DFT results

Zr2Nb2C3O (space group R-3m) by linear response in r2SCAN -> λep 0.80
MgZr3Tc8 (space group P3m1), spin-orbit: if heavy by linear response in r2SCAN -> λep 1.13
LiCu2 (space group Fd-3m), spin-orbit: if heavy by linear response in r2SCAN -> λep 0.27
Ti4NbCN4 (space group P6_3/mmc) by linear response in r2SCAN -> λep 0.62
Ti2VC3 (space group Immm) by linear response in r2SCAN -> λep 0.54
W2Tc5Ge2 (space group I4mm) by linear response in r2SCAN -> λep 0.64
TmTa5B12 (space group Pmmm) by linear response in r2SCAN -> λep 0.73
Ge2Mo2N5 (space group P6_3/mmc) by linear response in r2SCAN -> λep 0.37
Dy5AsSe5 (space group C2/m) by linear response in r2SCAN -> λep 0.27
Hf2ZrTiN4 (space group R-3m) by linear response in PBEsol -> λep 0.67
Ti6NbCN6 (space group R3m), spin-orbit: if heavy by linear response in r2SCAN -> λep 0.86
NbMoN (space group I4_1md), spin-orbit: if heavy by linear response in r2SCAN -> λep 0.47
FeCo3Si8 (space group Pm-3m), spin-orbit: if heavy by linear response in r2SCAN -> λep 0.67
AlB2 (space group P6/mmm) by linear response in r2SCAN -> λep 0.48
Sc4SiTe3 (space group P2/c) by linear response in r2SCAN -> λep 0.21
Sc4S3 (space group R-3m), spin-orbit: if heavy by linear response in r2SCAN -> λep 0.35
Ti6Nb2CN7 (space group R-3m), spin-orbit: if heavy by linear response in r2SCAN -> λep 0.97
Y3CO (space group Fddd) by linear response in PBEsol -> λep 0.31
α-V3S by linear response in r2SCAN -> λep 0.62
Y3GaN (space group Pm-3m) by linear response in r2SCAN -> λep 0.24
La2Rh5PdB4 (space group Pmmm), spin-orbit: if heavy by linear response in r2SCAN -> λep 0.59
fluorite-type PtGa2 (space group Fm-3m) by linear response in r2SCAN -> λep 0.69
AuCu3-type LaSn3 by linear response in r2SCAN -> λep 1.11 [experiment: electron–phonon coupling constant = 0.8 (by McMillan's formula, experimental value quoted from Toxen et al.)]
Sc3O2N (space group P-3m1) by linear response in r2SCAN -> λep 0.60